Calculated properties

With DFT (LDA), we obtain for monoclinic In$_{6}$Se$_{7}$ [#11] a volume of 25 Å³ per atom. As measured, In6Se7 (P21) has a volume of 25.55 Å³/atom (diffraction).
Calculations on trigonal Zn$_{2}$SeTe [#156] with Stillinger-Weber (force field) yield a volume of 26 Å³ per atom.
Calculations on AgCu3Al [R3m] with PET-OMat-S (machine-learned potential) yield a volume of 14 Å³ per atom.
Calculations on tetragonal SnSi$_{3}$Ge$_{4}$ [#115] (uniaxial strain ∥ [001]: -0.8%) with GFN1-xTB (tight binding) yield a volume of 24 Å³ per atom.
Calculations on kyanite (Al$_{2}$SiO$_{5}$) with rigid-ion Morse (force field) yield a volume of 9 Å³ per atom. Experimentally, Al2SiO5 (P-1) has a volume of 9.19 Å³/atom (diffraction).
With DFT-r2SCAN, we obtain for tetragonal Pb$_{3}$S$_{2}$Se [#139] a volume of 28 Å³ per atom.
With DFT (LDA), we obtain for orthorhombic Cd$_{2}$Zn$_{3}$SeTe$_{4}$ [#44] a volume of 28 Å³ per atom.
With DFT-PBEsol, we obtain for cubic ZnMn [#221] a volume of 13 Å³ per atom. Measurements on it find a volume of 14.47 Å³/atom (diffraction).
Calculations on orthorhombic TaNb$_{2}$C$_{3}$ [#71] with SevenNet-0 (machine-learned potential) yield a volume of 11 Å³ per atom.
With PET-OMat-S+D3(BJ) (machine-learned potential), we obtain for CaH2O2 [P-3m1] (+1.5% biaxial strain in the (0001) plane) a volume of 11 Å³ per atom. Experimentally, unstrained CaH2O2 (P-3m1) has a volume of 11.04 Å³/atom (diffraction).
With PBE+D3(BJ), we obtain for tetragonal AuAlO$_{2}$ [#123] a volume of 13 Å³ per atom.
Calculations on orthorhombic InAlN$_{2}$ [#31] with DFT-PBE yield a volume of 13 Å³ per atom.
With CHGNet 0.3.0 (machine-learned potential), we obtain for cubic Cr [#225] a volume of 12 Å³ per atom. Measurements on it find a volume of 12.46 Å³/atom (diffraction).
With AM05, we obtain for K2MgH4 [I4/mmm] a volume of 16 Å³ per atom. As measured, it has a volume of 15.82 Å³/atom (diffraction).
With PBE+D3(BJ), we obtain for monoclinic HfSnP$_{2}$I$_{2}$ [#6] a volume of 28 Å³ per atom.
With DFT-PBE, we obtain for monoclinic BaSrTi$_{2}$O$_{6}$ [#6] a volume of 13 Å³ per atom.
Calculations on SnSiO4 [F-43m] with DFT-PBEsol yield a volume of 22 Å³ per atom.
With optB88-vdW, we obtain for rhombohedral Sn$_{3}$Ge$_{2}$ [#166] a volume of 26 Å³ per atom.
Calculations on trigonal InAgB$_{2}$C$_{2}$ [#164] with PET-OMat-S (machine-learned potential) yield a volume of 11 Å³ per atom.
Calculations on In2GeHfO7 [Cm] with SevenNet-0 (machine-learned potential) yield a volume of 15 Å³ per atom.
Calculations on hexagonal InGaS$_{2}$ [#187] (uniaxial strain ∥ [0001]: -3.6%) with PBE+D3(BJ) yield a volume of 23 Å³ per atom.
Calculations on trigonal Co$_{2}$PdSi$_{6}$ [#164] with MACE-MPA-0 (machine-learned potential) yield a volume of 14 Å³ per atom.
With DFT (LDA), we obtain for cubic BaSrZrSnO$_{6}$ [#216] ((001) biaxial strain, ε = -1%) a volume of 13 Å³ per atom.
With DFT-PBE, we obtain for orthorhombic IrAg$_{3}$ [#58] a volume of 17 Å³ per atom.